Calculated properties

## CrFeCo4Al2 [R-3m]
MACE-MPA-0 (machine-learned potential) results
E_f: -0.29 eV per atom

## S1 Sc2 Se2 [R3m]
HSE06+D3(BJ) results
calculated lowest direct band-gap energy E_dir: 2.921 eV
harmonic average of the effective mass of holes over crystal directions: 0.738 m_0

## Al3 As4 B2 Sb1 [Imm2]
HSE06 results
calculated lowest direct band-gap energy E_dir: 0.890 eV

## C5H10N2O6 [P21], at 8 GPa
r²SCAN+D3(BJ) results
lowest optical-branch frequency at the BZ center (negative for an imaginary mode): 71.53 cm⁻¹

## Nb6 Pb1 S16 [Amm2], pressure: 4 GPa
optB86b-vdW results
density of states N(E) averaged over approximately EF ± 0.4 eV: 0.311 states/eV per atom

## ordered SnSe0.5Te0.5 [Cm]
r²SCAN+rVV10 results
unit cell dimension a: 11.96 Å
unit-cell parameter b: 4.323 Å
unit cell dimension c: 4.635 Å
density: 6.152 g cm⁻³
⟨dNN⟩: 2.801 Å
cell angle beta (conventional cell): 91.66 deg

## W2CrTe4Se2 [P3m1]
r²SCAN+rVV10 results
net magnetic moment μ: 0.23 μB/atom

## O7 Si2 Y2 [Fd-3m]
r²SCAN results
volume: 10.1 Å³/atom
measured: O7 Si2 Y2 (C2/m): volume = 12.91 Å³/atom (100 K, diffraction)

## La2CdO4 [Cmce], on the lattice of La2CuO4
PBEsol results
median photon energy hν for optical transitions: 8.010 eV

## MoCu3Te4 [P-43m]
HSE06 results
remark: doubtful: it includes the strain energy of another functional's geometry
E_f: -0.13 eV per atom

## Mg1 Pb4 Se4 Te1 [I4mm]
PBEsol results
electron effective mass: 0.19 m_0

## NbTi2O6 [P42/mnm]
PBEsol results
E_f: -3.00 eV per atom

## tetragonal perovskite SrRuO3 [I4/mcm], pressure: 1.5 GPa
SevenNet-l3i5 (machine-learned potential) results
volume: 12.4 Å³/atom
measured: SrRuO3 (Pnma) at ambient pressure: volume = 12.08 Å³/atom (diffraction)

## Ce1 F1 Se1 [P63/mmc], at the lattice parameters of CeSF
PBEsol results
remark: doubtful
density of states N(E) averaged over approximately EF ± 0.2 eV: 3.428 states/eV per atom

## Br2 Cl4 H1 Os1 [C2/m], biaxial ε∥ = -3%, (100) plane
HSE06+D3 results
distance from Cl to its farthest first-shell neighbor: 2.270 Å
ε⊥ (normal to the (100) plane): 1.186 %

## Co3 Ir1 Ni1 [Imm2]
HLE17 results
density of states N(E) averaged over approximately EF ± 0.4 eV: 1.077 states/eV per atom
highest spin moment of any atom: 1.826 Bohr magnetons